Computed values

## TaWTi6C8 (P2/m)
GGA-PBEsol results
electronic density of states near the Fermi level (within about 0.4 eV): 0.263 states/eV per atom
alloy formation enthalpy from the R-3m parent compounds WTi3C4 and TaTi3C4: 0.324 meV/atom

## (11-20) trigonal InGaAlAs3 surface (P3m1), 6.2 Å film
GGA-PBE results
γ_surf: 0.6 J m⁻²

## aluminium
DFT-LDA results
electronic density of states near the Fermi level (within about 0.2 eV): 0.410 states/eV per atom
mean carrier speed at the Fermi energy: 14.38 10⁵ m/s

## cubic LiPdAl2 (Fm-3m)
r²SCAN results
lattice parameter along the a axis: 6.059 Å
experiment: a = 6.046 Å (diffraction)

## tetragonal YSi2TaO8 (I-4)
GGA-PBEsol results
mh* (harmonic average over directions): 1.492 m₀
modulus of rigidity (Hill average): 104.9 GPa
Hill-averaged Young's modulus: 273.6 GPa
C11: 422.9 GPa
C12: 188.7 GPa
C13: 147.5 GPa

## (100) tetragonal yttrium nickel borocarbide surface (I4/mmm), 3.5 Å film
GGA-PBE results
electron work function: 4.3 eV

## orthorhombic TaMoS4 (Pmmn), free-standing 2D crystal, 2 layers
LDA (VWN) results
electronic density of states near the Fermi level (within about 0.2 eV): 0.453 states/eV per atom

## NaAlAsI (Fmmm), under +1% of biaxial strain in the (010) plane (on the ordered crystal's own axes)
GGA-PBE results
lattice parameter along the a axis: 6.981 Å
b-axis lattice constant: 11.08 Å
c: 11.83 Å